Simulation summary

At the PET-OMat-S (machine-learned potential) level, MoAg (space group R-3m) shows a V/N of 17 Å3/atom. According to r²SCAN, cesium copper tribromide (space group C222_1, #20) (-1% (010) biaxial strain) has a V/N of 31 Å3/atom. In experiments on unstrained CsCuBr3 (C2221), the volume is 30.98 Å³/atom (diffraction). According to GGA-PBEsol, AuCuAg (space group I4mm, #107) (under 16 GPa) has a V/N of 14 Å3/atom. At the PET-MAD-S 1.6 (machine-learned potential) level, AgCoRhNb (space group Pmmm, #47) shows a V/N of 14 Å3/atom. According to PET-OMat-S (machine-learned potential), CuZr (space group Pm-3m) (+3% biaxial strain in the (111) plane) has a V/N of 18 Å3/atom. At the GGA-PBE level, SnPb3S2Se2 (space group Pmmm, #47) (uniaxially strained by -2% along [100]) shows a V/N of 28 Å3/atom. At the PBE+D3(BJ) level, SbB3N4 (space group Pmm2, #25) shows a V/N of 13 Å3/atom. At the r²SCAN level, CoAl2 (space group I4/mmm) shows a V/N of 13 Å3/atom. According to PET-OMat-S (machine-learned potential), Sn4NiAu3 (space group P2/m, #10) has a V/N of 22 Å3/atom. According to r²SCAN, AlGa2As3 (space group I-4m2, #119) (+2% (001) biaxial strain) has a V/N of 23 Å3/atom. At the r2SCAN+rVV10 level, osbornite (titanium nitride) shows a V/N of 9 Å3/atom. Experiment gives TiN (Fm-3m) a volume of 9.49 Å³/atom (diffraction). At the r2SCAN+D3(BJ) level, SnCdO2 (space group P4mm, #99) shows a V/N of 17 Å3/atom. At the r²SCAN level, Ru3Ag (space group Pm-3m, #221) (remark: doubtful) shows a V/N of 15 Å3/atom. According to r2SCAN+rVV10, Hf4PbC3Ge2 (space group R3m, #160) (under 6 GPa) has a V/N of 18 Å3/atom. According to GGA-PBE, SnPdAg2 (space group Pm, #6) (-2% (001) biaxial strain) has a V/N of 18 Å3/atom. At the GGA-PBE level, NbKSe3 (space group R3m, #160) (under 3 GPa) shows a V/N of 26 Å3/atom.